Computed values

According to HSE06 hybrid DFT, monoclinic TaSbO5 (P2/m) has a calculated VBM–CBM gap of 2.50 eV.
According to DFT (PBEsol), orthorhombic TiNbGe2Si2 (F222) has an average DOS within approximately ±0.2 eV of the Fermi level of 0.275 states/eV per atom.
According to DFT (PBE), zincblende GaAs (F-43m) (biaxial ε∥ = +2.4%, (110) plane) has a strain-induced change in total energy of 10.45 meV per atom and an average in-plane stress (σxx + σyy)/2 (tensile > 0) of 2.972 GPa.
According to MACE-MPA-0 (machine-learned potential), HfMo3N4 (C2/m) has a Hill-averaged shear modulus GH of 141.8 GPa and an E_Hill of 372.2 GPa.
In experiments on SiC (phase not stated), the shear modulus is 187 GPa (ceramic) and the Young's modulus is 420 GPa (fibre). At the PET-OMat-S (machine-learned potential) level, wurtzite SiC shows a Hill-averaged shear modulus GH of 186.4 GPa, an E_Hill of 431.0 GPa, a single-crystal elastic constant C11 of 490.0 GPa, a single-crystal elastic constant C12 of 99.67 GPa, a single-crystal elastic constant C13 of 39.48 GPa and a single-crystal elastic constant C33 of 542.1 GPa.
At the rigid-ion Morse (force field) level, orthorhombic ordered Ge0.5Si0.5O2 (Cmmm) shows a Hill-averaged shear modulus GH of 150.4 GPa, an E_Hill of 385.6 GPa, a Poisson's ratio (Hill) of 0.282, an aggregate compressional wave velocity VP of 9.816 km/s, a S-wave velocity of the polycrystalline material of 5.409 km/s and a Debye temperature derived from elastic moduli of 867.1 K.
According to r2SCAN meta-GGA, monoclinic LaYNb2O8 (P2) (biaxial ε∥ = +0.75%, (100) plane) (remark: doubtful: the result may have an error that comes from the set-up or the analysis) has a longest Nb–neighbour distance in the first coordination sphere of 2.286 angstrom.
Experiment gives YBi (Fm-3m) a = 6.261 Å. At the DFT (PBEsol) level, rock-salt YBi (Fm-3m) shows a lattice constant a of 6.237 angstrom, a mass density of 8.156 g/cm^3 and a ⟨dNN⟩ of 3.118 angstrom.
At the PET-OMat-S (machine-learned potential) level, tetragonal Bi3FeAl2O9 (P4/mmm) shows a volume of 11.0 Å3/atom.
At the DFT (PBEsol) level, monoclinic PtNi7Ge7Si (Cm) (biaxial ε∥ = -1.6%, (001) plane) shows a longest Ge–neighbour distance in the first coordination sphere of 2.810 angstrom and a lattice strain Δd/d0 of the (001) planes of 1.740 %.
In experiments on MgF2 (P42/mnm), the density is 3.13 g/cm³ (given as specific gravity). At the DFT (PBE) level, fluorite MgF2 shows a lattice constant a of 4.995 angstrom, a mass density of 3.321 g/cm^3 and a ⟨dNN⟩ of 2.163 angstrom.
According to r2SCAN+rVV10, orthorhombic LaNiIn2 (Cmmm) has an average DOS within approximately ±0.2 eV of the Fermi level of 0.624 states/eV per atom.
At the r2SCAN+SOC level, monoclinic InAl2AsSb2 (Cm) shows a volume of 28.8 Å3/atom.
At the DFT (PBE) level, monoclinic HfZr2O6 (C2) (-3% strain along [001], no Poisson relaxation) shows a strain-induced change in total energy of 3.462 meV per atom and a longitudinal stress in uniaxial tension (+) or compression (−) of -0.940 GPa.
At the r2SCAN meta-GGA level, orthorhombic ordered InAs0.125P0.125Sb0.75 (Imm2) (+0.75% [100] uniaxial strain) shows a longest Sb–neighbour distance in the first coordination sphere of 2.856 angstrom and a mean transverse strain ε_trans of -0.225 %.
According to DFT (PBE), Li2MgMn3O8 (R-3m) has a lattice constant a of 5.769 angstrom, a lattice constant c of 14.68 angstrom, a mass density of 3.897 g/cm^3 and a ⟨dNN⟩ of 1.928 angstrom.
According to DFT-LDA, trigonal ordered Ga0.125Al0.875N (P3m1) (under 4.5 GPa) has a calculated lowest direct band-gap energy E_dir of 3.571 eV.
According to DFT (PBE), CsTlSnF6 (P3m1) has a volume of 21.6 Å3/atom.
As measured, Re3B (Cmcm) has a band gap of 0 eV (a metal, no gap). According to PW91, orthorhombic Re3B (Cmcm) has a calculated VBM–CBM gap of 0.00 eV.
According to DFT (PBE), trigonal TiCo2Al3 (P-3m1) has an enthalpy of formation of -0.20 eV per atom.
Measurements on FeB4 (Pnnm) find a volume of 7.28 Å³/atom (diffraction). According to MACE-MPA-0 (machine-learned potential), oP10-FeB4 has a volume of 7.0 Å3/atom.
According to DFT (PBE), cubic TiOSe (F-43m) has a lowest Γ-point phonon frequency excluding acoustic modes (imaginary reported as negative) of -166.7 1/cm.
At the HSEsol level, an isolated sheet of Bi2Te3 shows an IP of 5.89 eV.
According to DFT (PBEsol), orthorhombic MgGa2GeN4 (Pmm2) (biaxial ε∥ = +2%, (001) plane) has a calculated lowest direct band-gap energy E_dir of 0.970 eV.
According to HSE06@PBE, an isolated sheet of SnPtS4 has an IP of 6.75 eV.
When Mg2Cu (Fddd) is measured, a = 5.284, b = 9.07, c = 18.25 Å (diffraction, on the paper's own axes). According to r2SCAN meta-GGA, orthorhombic Mg2Cu (Fddd) (-2% [010] uniaxial strain) has a lattice constant a of 5.255 angstrom, a b-axis lattice constant of 8.770 angstrom, a lattice constant c of 18.23 angstrom, a mass density of 3.547 g/cm^3, a ⟨dNN⟩ of 2.640 angstrom and a shortest Mg–neighbor distance in the first coordination shell of 2.660 angstrom.
At the DFT (PBE) level, rhombohedral CaZnO2 (R-3m) shows a hole effective mass (harmonic mean over directions) of 0.830 mₑ.
Experimentally, Sc2O3 (Ia-3) at ambient pressure has a volume of 11.92 Å³/atom (diffraction). At the PET-MAD-S 1.6 (machine-learned potential) level, rhombohedral Sc2O3 (R-3c) (under 4 GPa) shows a volume of 11.4 Å3/atom.
At the PET-OMAD-S+D3(BJ) (machine-learned potential) level, monoclinic ordered Bi2Se1.5Te1.5 (P2/m) shows a compression modulus of 44 GPa.
According to DFT (PBEsol), rhombohedral LuScO3 (R3m) (+3% [0001] uniaxial strain) has a lattice constant a of 3.449 angstrom, a lattice constant c of 18.89 angstrom, a mass density of 6.855 g/cm^3, a ⟨dNN⟩ of 2.085 angstrom, a shortest O–neighbor distance in the first coordination shell of 1.997 angstrom and a longest O–neighbour distance in the first coordination sphere of 2.293 angstrom.
At the DFT (PBEsol) level, cubic PbTiO3 (Pm-3m) (under 8 GPa) shows a calculated lowest direct band-gap energy E_dir of 1.520 eV.
According to r2SCAN meta-GGA, tetragonal WSi2 (-2.4% (001) biaxial strain, out-of-plane dimension fixed) has an average DOS within approximately ±0.2 eV of the Fermi level of 0.073 states/eV per atom.